NiHfAs2 in P4/nmm / HSE06 hybrid DFT (remark: doubtful: it includes the strain energy of another functional's geometry) / formation enthalpy -0.77 eV atom⁻¹
Nb$_{5}$Ir$_{4}$Rh in P4/mmm / DFT (PBEsol) / formation enthalpy -0.51 eV atom⁻¹
Sc$_{3}$Ru$_{2}$Pt in P4/mmm / r2SCAN meta-GGA / formation enthalpy -0.91 eV atom⁻¹
Pd8Ga6SnGe in R3 / MACE-MPA-0 (machine-learned potential) / formation enthalpy -0.61 eV atom⁻¹
Zr$_{3}$TiPt$_{4}$Pd$_{8}$ in I4/mmm / HSE06 hybrid DFT / formation enthalpy -1.02 eV atom⁻¹
LaYRu$_{2}$Pb$_{2}$Si$_{2}$ in P$\bar{1}$ / SG4 (remark: doubtful: it includes the strain energy of another functional's geometry) / formation enthalpy -0.67 eV atom⁻¹
LaPdGe2 in Cmcm / r²SCAN+D3(BJ) / formation enthalpy -0.90 eV atom⁻¹
Ba$_{2}$Sr$_{2}$Pd$_{2}$Au in R3m / PET-OMAD-S (machine-learned potential) / formation enthalpy -0.45 eV atom⁻¹
Bi2Sb4SeTe8 in C2/m / r²SCAN+D3(BJ) / formation enthalpy -0.20 eV atom⁻¹
Fe4Pt3Ni7 in P4/mmm / r2SCAN meta-GGA (remark: doubtful: it includes the strain energy of another functional's geometry) / formation enthalpy -0.08 eV atom⁻¹
LuTlPo$_{2}$ in R$\bar{3}$m / optB88-vdW / formation enthalpy -0.79 eV atom⁻¹
ZrTi$_{3}$Pt$_{4}$Pd$_{8}$ in I4/mmm / r2SCAN meta-GGA / formation enthalpy -0.81 eV atom⁻¹
MnCo$_{3}$Ga$_{2}$ in Cmmm / r2SCAN meta-GGA (remark: doubtful) / formation enthalpy -0.21 eV atom⁻¹
RhPt$_{2}$Al$_{4}$ in R$\bar{3}$m / optB88-vdW (remark: doubtful: it includes the strain energy of another functional's geometry) / formation enthalpy -1.03 eV atom⁻¹
BaSr in P$\bar{3}$m1 / r²SCAN+SOC / formation enthalpy 0.03 eV atom⁻¹
Ti$_{2}$Ga in Cmcm / PET-OMat-S (machine-learned potential) / formation enthalpy -0.35 eV atom⁻¹ [experiment: Ti2Ga (P63/mmc): formation enthalpy -117 kJ/mol (powder, 298 K, direct synthesis calorimetry)]
BaPd2SnSb in P4/nmm / MS-PBEl (remark: doubtful: it includes the strain energy of another functional's geometry) / formation enthalpy -0.85 eV atom⁻¹
TeP$_{2}$O$_{6}$ClF in P3 / rev-vdW-DF2 / formation enthalpy -1.84 eV atom⁻¹
CaZn in R$\bar{3}$m / r2SCAN meta-GGA / formation enthalpy -0.22 eV atom⁻¹
Sc$_{8}$Mg$_{3}$ZnGa$_{4}$ in Pm$\bar{3}$m / r²SCAN-L (remark: doubtful: it includes the strain energy of another functional's geometry) / formation enthalpy -0.40 eV atom⁻¹
Cu2SnSSe2 in Cmc21 / HSE06 hybrid DFT (remark: doubtful: it includes the strain energy of another functional's geometry) / formation enthalpy -0.39 eV atom⁻¹
MgSb$_{2}$F$_{8}$ in C2/m, isolated sheet, 1 layer / SCAN (remark: doubtful: it includes the strain energy of another functional's geometry) / formation enthalpy -2.80 eV atom⁻¹
LaPd$_{2}$Ga in P6$_{3}$/mmc / r²SCAN+SOC (remark: doubtful: it includes the strain energy of another functional's geometry) / formation enthalpy -0.87 eV atom⁻¹
VSn2 in P6222 / BLYP (remark: doubtful: it includes the strain energy of another functional's geometry) / formation enthalpy 0.46 eV atom⁻¹